Computed values

Q: What does r²SCAN give for tetragonal Cs4N8Ta3V in P-4, No. 81?
A: The mean atomic volume is 20.6 Å³ per atom.

Task: estimate the HSE06 result for Ca5Ni4V6O24 in I4122.
Answer: mean atomic volume 12.1 Å³ per atom

Task: estimate the r²SCAN result for monoclinic Al3Ni in C2/m, No. 12.
Answer: mean atomic volume 14.6 Å³ per atom

Q: What does r²SCAN give for cubic CN3Zr4 in Pm-3m, No. 221?
A: The mean atomic volume is 12.3 Å³ per atom.

Q: What does r²SCAN give for LiPt in Cmcm?
A: The mean atomic volume is 15.0 Å³ per atom.
In experiments on LiPt (P-6m2), the volume is 13.62 Å³/atom (diffraction).

Q: What does HSE06+D3 give for monoclinic F2Hg2O4S in C2/c, No. 15?
A: The mean atomic volume is 12.2 Å³ per atom.

Task: estimate the r2SCAN+rVV10 result for Sn3GeS8 in P-4.
Answer: mean atomic volume 26.2 Å³ per atom

Q: What does r²SCAN give for HfRh in Cmcm?
A: The mean atomic volume is 17.5 Å³ per atom.
Experiment gives HfRh (Pm-3m) a volume of 16.80 Å³/atom (diffraction).

Q: What does r2SCAN+rVV10 give for tetragonal BiTa11W5 in P4/nmm, No. 129?
A: The mean atomic volume is 17.9 Å³ per atom.

Task: estimate the r²SCAN result for InAlAs2 in Pna21.
Answer: mean atomic volume 25.4 Å³ per atom

Q: What does r²SCAN give for triclinic LaN3W in P-1, No. 2 (spin-unpolarized)?
A: The mean atomic volume is 17.6 Å³ per atom.

Q: What does r2SCAN+U give for triclinic Gd8O24V7 in P-1, No. 2?
A: The mean atomic volume is 11.7 Å³ per atom.

Task: estimate the r2SCAN+rVV10 result for orthorhombic BaSe3Ti in Pnma, No. 62.
Answer: mean atomic volume 25.5 Å³ per atom

Q: What does r2SCAN+rVV10 give for rhombohedral P2Pr3 in R-3m, No. 166?
A: The mean atomic volume is 29.8 Å³ per atom.

Q: What does HSE06 give for K15Sc7Ir8O30 in Cm?
A: The mean atomic volume is 13.3 Å³ per atom.

Task: estimate the HSE06 result for orthorhombic ordered In0.5Al0.5P in Pmn21, No. 31.
Answer: mean atomic volume 22.9 Å³ per atom

Q: What does r2SCAN+rVV10 give for orthorhombic As2CsNaSi in Cmme, No. 67?
A: The mean atomic volume is 29.2 Å³ per atom.

Task: estimate the r²SCAN result for triclinic LiO16Pt14Tc in P-1, No. 2.
Answer: mean atomic volume 12.8 Å³ per atom

Q: What does HSEsol give for BaCN2 in R-3m?
A: The mean atomic volume is 19.9 Å³ per atom.

Q: What does HSEsol give for HfZrN2IBr in Pm?
A: The mean atomic volume is 23.4 Å³ per atom.

Q: What does r²SCAN give for trigonal C2Ge2Hf2Zr in P-3m1, No. 164?
A: The mean atomic volume is 15.2 Å³ per atom.

Q: What does r2SCAN+rVV10 give for tetragonal Cd4InLi8SbSn2Te16 in P-4, No. 81?
A: The mean atomic volume is 32.7 Å³ per atom.

Task: estimate the r²SCAN result for trigonal BeMoO4 in P3121, No. 152.
Answer: mean atomic volume 14.3 Å³ per atom

Task: estimate the r²SCAN result for Mg7Ge9O24 in P2.
Answer: mean atomic volume 11.2 Å³ per atom

Q: What does r²SCAN give for triclinic Co3Mo2Nb2NiSi4 in P1, No. 1?
A: The mean atomic volume is 12.5 Å³ per atom.

Q: What does r2SCAN+rVV10 give for RbPtGa2 in R-3m?
A: The mean atomic volume is 28.9 Å³ per atom.

Task: estimate the r²SCAN result for Rh3GaTe in P4/nmm.
Answer: mean atomic volume 16.5 Å³ per atom

Q: What does r²SCAN give for tetragonal Be3MgSe4 in P-4m2, No. 115?
A: The mean atomic volume is 19.2 Å³ per atom.

Q: What does r²SCAN give for LiYbYWO6 in P21?
A: The mean atomic volume is 11.5 Å³ per atom.

Q: What does r²SCAN give for tetragonal B4Co4Nd in P42/n, No. 86?
A: The mean atomic volume is 10.4 Å³ per atom.
In experiments on it, the volume is 10.61 Å³/atom (diffraction).

Task: estimate the vdW-DF-cx result for tetragonal BaIrSi in P4/nmm, No. 129.
Answer: mean atomic volume 26.4 Å³ per atom

Q: What does r2SCAN+rVV10 give for rhombohedral HO2Ta in R3m, No. 160?
A: The mean atomic volume is 9.7 Å³ per atom.